| Crystal | Symmetry | Case | Method | Remark | Result | experiment |
|---|---|---|---|---|---|---|
| FeRaLiF6 (11-20) surface | P312 | 5.3 Å thick film | hybrid DFT (HSE06) | - | valence band maximum below the vacuum level 8.67 eV | - |
| PdRhLa4 | P4/mcc | neutral oxygen interstitial (O_i), supercell of 24 atoms | hybrid DFT (HSE06) | doubtful: the average over energy may be far from the value at the Fermi level itself, and can even change the other way | density of electronic states g(E) within roughly 0.4 eV on either side of the Fermi level 0.885 states/eV per atom | - |
| Hf3ZrS5Te3 | Pm | I substituting for Te (next to 2 Hf and 1 Zr), 1 in 6 | r2SCAN+D3(BJ) | - | lattice parameter along the a axis 6.498 Å; lattice constant b 3.765 Å; c 12.67 Å; average bond length at the dopant site (3 nearest neighbors) 2.945 Å; relative change in volume per atom 0.515 % | - |
| Sn2PdAg7Au2 | Cm | - | MACE-MPA-0 (machine-learned potential) | - | Hill shear modulus 19.42 GPa; Hill Young's modulus EH 53.79 GPa; highest Γ-point phonon frequency of the simulation cell 144.3 1/cm; Voigt-Reuss-Hill Poisson ratio ν_VRH 0.385; longitudinal wave velocity of the polycrystalline aggregate 3.065 km s⁻¹; polycrystalline transverse sound velocity 1.327 km s⁻¹ | - |
| GaB4As5 (100) surface | Imm2 | 3.5 Å thick film | DFT (r2SCAN) | - | EA 4.02 eV | - |
| RhTiP | P31m | neutral missing titanium atom (v_Ti), supercell of 27 atoms | DFT (r2SCAN) | - | average outward displacement of the defect's nearest neighbors -0.007 Å; largest displacement of a host atom 0.100 Å | - |
| W2Ba3O9 | R-3c | gallium substitutional on tungsten (Ga_W), 1 of 4 replaced | hybrid DFT (HSE06) | - | lattice parameter along the a axis 10.29 Å; c 13.81 Å; average bond length at the dopant site (3 nearest neighbors) 1.897 Å; relative change in volume per atom 0.567 % | - |
| BiRh3Mg3 | R-3m | gold substitutional on bismuth (Au_Bi), 1 of 4 replaced | DFT (r2SCAN) | - | energy of substitution -0.30 eV | - |
| Ba4SbTe2Cl | I4/mmm | - | MACE-MPA-0 (machine-learned potential) | - | bulk modulus 25 GPa | - |
| AgSbO3 | C2/m | neutral O vacancy (site 2 of 2), 30-atom cell, from the pure elements | SCAN+rVV10 | doubtful: it includes the strain energy of another functional's geometry | E_f 3.47 eV | - |
| Ti4VAl2C3 | R3m | neutral C vacancy (site 2 of 3), 40-atom cell, from the pure elements | vdW-DF2 | doubtful: it includes the strain energy of another functional's geometry | E_f 2.18 eV | - |
| Al6CuTi7 | P2/m | neutral oxygen interstitial (O_i), supercell of 28 atoms | DFT (r2SCAN) | - | density of electronic states g(E) within roughly 0.4 eV on either side of the Fermi level 0.792 states/eV per atom | - |
| Mo3VTe8 | Pmm2 | neutral Te vacancy (site 3 of 4), 24-atom cell | DFT (LDA) | - | density of electronic states g(E) within roughly 0.4 eV on either side of the Fermi level 0.416 states/eV per atom; total spin moment per cell 0.000 Bohr magnetons; largest atomic spin magnetic moment 0.000 Bohr magnetons | - |
| Al3CuTi2 | P6_3/mmc | - | MS1 | - | density of electronic states g(E) within roughly 0.4 eV on either side of the Fermi level 0.565 states/eV per atom; spin polarization ratio near the Fermi energy -29.68 %; largest atomic spin magnetic moment 0.624 Bohr magnetons | - |
| Al5Cu3Co | I-4m2 | - | DFT-PBEsol | - | magnetic moment per atom 0.09 Bohr magnetons per atom | - |
| calcite calcium carbonate | - | - | EV93 | - | calculated largest gap near EF 5.423 eV; calculated occupied-unoccupied gap 5.423 eV | - |
| Ni3YSi2 | P6_3/mmc | - | DFT (r2SCAN) | - | density of electronic states g(E) within roughly 0.4 eV on either side of the Fermi level 0.549 states/eV per atom | - |
| manganese aluminium boride MAB phase | Cmmm | - | DFT (r2SCAN) | - | density of electronic states g(E) within roughly 0.4 eV on either side of the Fermi level 0.402 states/eV per atom; spin polarization ratio near the Fermi energy 36.74 %; largest atomic spin magnetic moment 0.512 Bohr magnetons | ordered moment 0.71 μB (for Mn, at 1.6 K, by neutron diffraction) |
| CsRbCd8P4Bi2 | C2/m | - | DFT-PBEsol | - | average volume per atom 27.8 Å^3/atom | - |
| Al9Ag2Ti | P4/mmm | gold substitutional on silver (Au_Ag), 1 of 8 replaced | r2SCAN+rVV10 | - | density of electronic states g(E) within roughly 0.4 eV on either side of the Fermi level 0.388 states/eV per atom | - |
| Ag2YLa | Fm-3m | - | hybrid DFT (HSE06) | - | density of electronic states g(E) within roughly 0.2 eV on either side of the Fermi level 0.562 states/eV per atom; average band velocity magnitude at EF 4.664 10⁵ m/s | - |
| In2AuPd5 | I4/mmm | - | DFT-PBEsol | doubtful | density of electronic states g(E) within roughly 0.4 eV on either side of the Fermi level 0.531 states/eV per atom | - |
| Pt7AlGe2 | I4/mmm | Sn substituting for Ge, 1 in 6 | DFT-PBEsol | - | energy of substitution 0.35 eV | - |
| FeRbS2O8 | P-3 | - | r2SCAN+rVV10 | not the ground state | largest atomic spin magnetic moment 4.123 Bohr magnetons | - |
| Heusler AlNi2Hf | - | - | vdW-DF-cx | - | density of electronic states g(E) within roughly 0.2 eV on either side of the Fermi level 0.706 states/eV per atom; average band velocity magnitude at EF 3.842 10⁵ m/s | - |
| HfCoFeSi2 | I-4m2 | - | PET-OMat-S (machine-learned potential) | - | elastic stiffness coefficient c44 104.5 GPa; Voigt-Reuss-Hill Poisson ratio ν_VRH 0.275; longitudinal wave velocity of the polycrystalline aggregate 6.118 km s⁻¹; polycrystalline transverse sound velocity 3.408 km s⁻¹; elastic-constant Debye temperature TD 474.8 K | - |
| gadolinium ditelluride | P4/nmm | - | MACE-MPA-0 (machine-learned potential) | - | average volume per atom 29.5 Å^3/atom | - |
| LaRbSe2 | R-3m | bromine substitutional on selenium (Br_Se), dopant: Br, 12.5% | AM05 | - | calculated largest gap near EF 2.127 eV; calculated occupied-unoccupied gap 0.000 eV | - |
| Zn4Cu4Hf | I4/mmm | - | DFT (LDA) | - | density of electronic states g(E) within roughly 0.2 eV on either side of the Fermi level 0.318 states/eV per atom | - |
| Zn2CaSb2 | Amm2 | tin substitutional on antimony (Sn_Sb) (8-fold site), 1 of 12 replaced | DFT-PBEsol | - | density of electronic states g(E) within roughly 0.4 eV on either side of the Fermi level 0.193 states/eV per atom | - |
| Zn3Ni2IrLa3 | P-62m | - | vdW-DF-cx | - | calculated band gap 0.00 eV | - |
| Cu2EuSi2 | I4/mmm | - | PBEsol+SOC | - | density of electronic states g(E) within roughly 0.2 eV on either side of the Fermi level 1.238 states/eV per atom; largest atomic spin magnetic moment 6.344 Bohr magnetons; max. abs. orbital moment on a single atom 0.551 Bohr magnetons | - |